DFT results

Ga2AsSb (11-20) [#156], 10.6 Å thick film by HSE06+D4 => CBM depth below vacuum 3.73 eV
Co-Cu compound CoCu [#166], (11-20) surface plane, 6.2 Å thick film by AM05 => E_vac − E_F 4.30 eV
Re2SbS2 [P21/m] by SCAN (remark: doubtful: it includes the strain energy of another functional's geometry) => formation energy -0.09 eV atom⁻¹
silver selenide (AgSe), (110)-oriented film, ~10 Å thick, outermost Se replaced by S by DFT (PBEsol) => electronic density of states near the Fermi level (within about 0.2 eV) 0.954 states/eV per atom
W3S4Se2 [Cm], sheet, 2 layers by LAK (remark: doubtful) => CBM effective mass 0.35 m_0
SnGeSSe [#6], neutral S vacancy defect (next to 3 Sn), 32-site supercell, all Δμ = 0 relative to the elemental phases by PET-OMat-S (machine-learned potential) (remark: doubtful: it includes the strain energy of another functional's geometry) => E_form 1.90 eV
tin platinum sulfide (SnPtS4) [#10] by MACE-MPA-0+D3(BJ) (machine-learned potential) => Voigt–Reuss–Hill shear modulus 28.48 GPa, Young's modulus (Voigt–Reuss–Hill average) 72.11 GPa, Voigt-Reuss-Hill Poisson ratio ν_VRH 0.266
molybdenum telluride (MoTe2), neutral antisite Te on the Mo sublattice in a sheet, Te-rich limit, 36-atom supercell by SevenNet-0 (machine-learned potential) => E_form 0.45 eV
TiHfCN [#99], P dopant on a N site (next to 1 Hf and 5 Ti), 1/8 substitution by DFT (r2SCAN) => unit-cell parameter a 3.177 Å, c-axis length 8.996 Å, average bond length at the dopant site (6 nearest neighbors) 2.374 Å, relative change in volume per atom 3.031 %
tin silicide (SnSi2) [#139], (100) surface plane, 6.7 Å thick film by DFT (PBEsol) (remark: doubtful) => electronic density of states near the Fermi level (within about 0.2 eV) 0.494 states/eV per atom
fcc Ni by DFT (PBE) => electronic density of states near the Fermi level (within about 0.4 eV) 1.550 states/eV per atom, spin polarisation near the Fermi level -68.34 %, largest single-site spin moment (m_max) 0.648 μ_B, ħω_p (directional average) 6.957 eV, ρ_0λ averaged over transport directions 4.171 10⁻¹⁶ Ω m² [measured: ordered moment = 0.6 μB (for Ni, reduced to saturation at 0 K), plasma energy = 4.88 eV (Drude fit by eye to infrared optical constants); Ni (Fm-3m): product of resistivity and mean free path = 18.3 10⁻¹⁶ Ω m² (film, 295 K, by Fuchs' model, Fuchs-Sondheimer fit of resistivity against thickness)]
TiSiC2 (11-20) [#156], 6.4 Å thick film by WC => calculated direct gap E_g,dir 0.868 eV